Computed values

According to PET-OMAD-S (machine-learned potential), cubic Mg2AgZn [Fm-3m] has a bulk modulus B of 62 GPa.
At the DFT-PBE level, cassiterite (SnO2) shows a bulk modulus B of 154 GPa. In experiments on it, the bulk modulus is 218 GPa (cassiterite, isothermal).
At the DFT-PBE level, SrAs2O6 [P-31m] (on the lattice of CaAs2O6) shows a bulk modulus B of 153 GPa.
At the DFT-PBE level, ZnIn2SiO6 [P-6m2] shows a bulk modulus B of 109 GPa.
At the DFT-PBEsol level, HfSn2TiO8 [C2/m] shows a bulk modulus B of 207 GPa.
At the EAM (force field) level, rhombohedral AgCuAl3 [R3m] shows a bulk modulus B of 101 GPa.
At the DFT-r2SCAN level, cubic TiCo [Pm-3m] (remark: not the ground state) shows a bulk modulus B of 161 GPa. Experimentally, it has a bulk modulus of 154 GPa.
According to GFN1-xTB (tight binding), rhombohedral Ti3VC2N2 [R-3m] has a bulk modulus B of 245 GPa.
According to DFT-PBE, cubic LaAs [F-43m] has a bulk modulus B of 42 GPa. As measured, LaAs (Fm-3m) has a bulk modulus of 92 GPa.
At the MACE-MPA-0 (machine-learned potential) level, trigonal AlGa2Sb3 [P3m1] shows a bulk modulus B of 51 GPa.
According to RPBE, NaCuHg [P-6m2] (remark: doubtful: it relaxed to a cell whose proportions differ from the given one's by over 8%) has a bulk modulus B of 38 GPa.
At the PET-OMat-S (machine-learned potential) level, rhombohedral BaHfPCl [R3m] shows a bulk modulus B of 41 GPa.
According to PET-MAD-S 1.6 (machine-learned potential), cubic Cs2CdHgCl6 [Fm-3m] has a bulk modulus B of 33 GPa.
According to PET-OMat-S (machine-learned potential), Pd4GeSi3 [Pm] has a bulk modulus B of 137 GPa.
At the MACE-MPA-0 (machine-learned potential) level, trigonal CoPtNi [P3m1] shows a bulk modulus B of 216 GPa.
At the PET-OMat-S+D3(BJ) (machine-learned potential) level, zinc-blende AlP [F-43m] shows a bulk modulus B of 88 GPa. In experiments on it, the bulk modulus is 95 GPa.